First-principles data

When WN2 [P6422] (temperature: 300) is calculated with PET-MAD, anharmonic (SCPH), static frequency at 300 K, on a structure that the potential relaxed and DFT didn't, the static frequency of the lowest optical mode at Γ at 300 K by SCPH in a learned potential is -23 cm⁻¹.
We ran HSE06 on barium pyroarsenate (Ba2As2O7) [P-1] and found that its computed band gap is 5.59 eV.
We ran HSE06 on Al5C3N [P6_3mc] and found that its volume is 11.2 Å³ per atom. Experiment gives it a volume of 11.22 Å³/atom (diffraction).
We ran r²SCAN on interstitial Ni in HgCd2O3 [R-3m] and found that its volume that one added Ni atom takes up is 15.2 Å³ and its change of the cell's net moment with one Ni atom added is 1.02 μB.
When the (10-1) surface plane of RbMn4O8 (rubidium manganese oxide) [C2/m] (slab: large) is calculated with r²SCAN, the adsorption energy of O by r2SCAN is 2.35 eV.
We ran r2SCAN+rVV10 on Ga2SnTe [I-42d] and found that its elongation of the equilibrium shape is 1.03, its flatness of the equilibrium shape is 1, its share of the equilibrium shape on its main form of face is 39 %, its mean surface energy of the equilibrium shape is 0.643 J/m², its formation energy of a 5 nm particle is -0.020 eV per atom and its sphericity of the equilibrium shape is 0.97.
When Zr5Si3N [P6_3/mcm] is calculated with a learned potential, quasi-harmonic to first order, on a structure that the potential relaxed and DFT didn't, the mean linear thermal expansion at 300 K by a learned potential is 7.4 10⁻⁶/K, the mean linear thermal expansion from 300 to 1000 K by a learned potential is 8.1 10⁻⁶/K, the mean Grüneisen parameter at 300 K by a learned potential is 1.63, the thermal pressure coefficient at 300 K by a learned potential is 3.53 MPa/K, the thermal expansion along a at 300 K by a learned potential is 4.3 10⁻⁶/K and the thermal expansion along b at 300 K by a learned potential is 4.3 10⁻⁶/K.
We ran r²SCAN on AcTiGe3 (actinium titanium germanide) [P6_3/mmc] and found that its density is 7.62 g/cm³, its energy above competing phases is -38 meV/atom, its cohesive energy is 4.70 eV/atom and its states at Fermi level is 0.26 per eV per atom.